Simulation summary

According to MACE-MPA-0 (machine-learned potential), orthorhombic Ba₃MgO₄ in Cmmm, #65 has a volume of 19 A^3/atom.
At the DFT-PBEsol level, cubic RhAsSe in P2₁3, #198 shows a volume of 17 A^3/atom.
According to WC, tetragonal CaGeN in P4/nmm, #129 (+3% uniaxial strain along [001]) has a volume of 16 A^3/atom.
When LiPdAl2 (Fm-3m) is measured, the volume is 13.81 Å³/atom (diffraction). According to DFT (r2SCAN), cubic LiPdAl₂ in Fm-3m, #225 has a volume of 14 A^3/atom.
At the DFT-PBEsol level, rhombohedral Nb₃C₂ in R-3c, #167 shows a volume of 13 A^3/atom.
At the HSEsol level, Fe3Se in Cmcm shows a volume of 14 A^3/atom.
According to MACE-MPA-0 (machine-learned potential), orthorhombic ordered WIn₀.₅Ga₀.₅O₄ in Imm2, #44 (at 1.5 GPa) has a volume of 12 A^3/atom.
According to DFT (LDA), ZnNbPt2 in P4/mmm has a volume of 15 A^3/atom.
According to hybrid DFT (HSE06), rhombohedral Ba₂IrCu in R3m, #160 (-1.5% biaxial strain in the (0001) plane) has a volume of 35 A^3/atom.
According to Stillinger-Weber (force field), trigonal ordered HgS₀.₅Se₀.₅ in P3m1, #156 has a volume of 27 A^3/atom.
At the AM05 level, tetragonal TiCoAl in I4mm, #107 shows a volume of 13 A^3/atom.
At the r2SCAN-L level, orthorhombic Ta₂Al₃Sn in Fmmm, #69 shows a volume of 22 A^3/atom.